Computed values

TeSe<sub>2</sub> [C2/m], uniaxial strain ∥ [001]: -1% by r²SCAN+D3(BJ) (remark: without LO-TO splitting) -> highest zone-center phonon frequency 229 cm-1
delafossite PdCoO2 [R-3m], +1.5% uniaxial strain along [1-100] by GGA-PBEsol (remark: without LO-TO splitting) -> highest zone-center phonon frequency 685 cm-1; vs experimental value: unstrained PdCoO2 (delafossite, R-3m): highest zone-centre phonon = 730 cm⁻¹ (single crystal)
AlGa<sub>2</sub>ScN<sub>4</sub> [R-3m] by PET-MAD-S 1.6 (machine-learned potential) (remark: without LO-TO splitting) -> highest zone-center phonon frequency 773 cm-1
MoCl<sub>3</sub> [R-3c] by MACE-MPA-0 (machine-learned potential) (remark: without LO-TO splitting) -> highest zone-center phonon frequency 289 cm-1
Al<sub>2</sub>MgSe<sub>4</sub> [I-4] by PET-MAD-S 1.6 (machine-learned potential) (remark: without LO-TO splitting) -> highest zone-center phonon frequency 378 cm-1
TiSi<sub>2</sub>C<sub>3</sub> [P3m1], external pressure of 10 GPa by r²SCAN (remark: without LO-TO splitting) -> highest zone-center phonon frequency 937 cm-1
InAgPdCo [Pmmm], under +3% shear between [001] and [010] by CHGNet 0.3.0 (machine-learned potential) (remark: doubtful: it relaxed to a cell whose proportions differ from the given one's by over 8%; without LO-TO splitting) -> highest zone-center phonon frequency 200 cm-1
AlAu<sub>6</sub>Ta [P4/mmm] by GGA-PBEsol (remark: without LO-TO splitting) -> highest zone-center phonon frequency 249 cm-1
Ca<sub>2</sub>Si<sub>3</sub>O<sub>8</sub> [C2/m] by rigid-ion Morse (force field) (remark: doubtful: it relaxed to a cell whose proportions differ from the given one's by over 8%; without LO-TO splitting) -> highest zone-center phonon frequency 955 cm-1
LaH<sub>2</sub>I [P-3m1] by vdW-DF3-opt2 (remark: without LO-TO splitting) -> highest zone-center phonon frequency 1048 cm-1
chalcopyrite SnCdAs<sub>2</sub>, (110)-plane biaxial strain: +1.6%, cell clamped out of plane by r²SCAN (remark: without LO-TO splitting) -> highest zone-center phonon frequency 216 cm-1
HfAl2 [Cmmm] by r²SCAN (remark: without LO-TO splitting) -> highest zone-center phonon frequency 333 cm-1